Computed values

CsCl in F-43m by DFT-PBEsol → density 2.498 g/cm³, mean distance to the nearest neighbour 3.313 Å, lattice constant a 7.650 Å, shortest distance from Cs to another atom 3.313 Å; vs observed: CsCl (CsCl structure, Pm-3m): density = 3.988 g/cm³ (298 K, X-ray density, X-ray diffraction)
La3Ni2Ga2 in Pbcm by DFT-PBE → lattice constant a 5.755 Å, lattice constant b 8.325 Å, lattice constant c 13.19 Å
rhombohedral Sc₂YLaO₆ in R32, at 2 GPa by DFT-PBE → change in volume -1.318 %
brookite TiO₂, -0.5% uniaxial strain along [010] by GFN1-xTB (tight binding) → volume 9.6 Å³/atom; vs observed: unstrained TiO2 (Pbca): volume = 10.72 Å³/atom (diffraction)